| Crystal | Space group | Case | Theory | Volume [Å³ per atom] | experiment |
|---|---|---|---|---|---|
| C2H6Mg | P21/c | - | rVV10 | 8.5 | - |
| Cu2GaAlSe4 | Aem2, no. 39 | biaxial ε∥ = +1.2%, (001) plane | PET-OMat-S (machine-learned potential) | 22.7 | - |
| Nb2VNi | Ama2, no. 40 | - | PET-MAD-S 1.6 (machine-learned potential) | 15.1 | - |
| lead monoxide | P6_3mc, no. 186 | - | r2SCAN+rVV10 | 21.1 | PbO (P4/nmm): volume = 19.83 Å³/atom (295 K, diffraction) |
| Mo4Al | I4/m | - | HSE06 hybrid DFT | 15.2 | - |
| YRh3B2 | P6/mmm, no. 191 | - | HSE06 hybrid DFT | 12.9 | - |
| BaCaMg4Bi4 | Cmmm | - | HSE06 hybrid DFT | 31.0 | - |
| Pb3MgS4 | P4/mmm, no. 123 | - | MACE-MPA-0 (machine-learned potential) | 25.3 | - |
| Ta5Cu | C2/m, no. 12 | - | HSE06 hybrid DFT | 17.4 | - |
| VCuCd2 | P4/mmm, no. 123 | - | MACE-MPA-0 (machine-learned potential) | 17.3 | - |
| Mg2SiGeP2As2 | C2 | C2 order with 67% unlike pairs | DFT (PBEsol) | 22.6 | - |
| C16H4F10N4 | P-1 | - | MACE-MPA-0+D3(BJ) (machine-learned potential) | 10.7 | volume = 10.82 Å³/atom (100 K, diffraction) |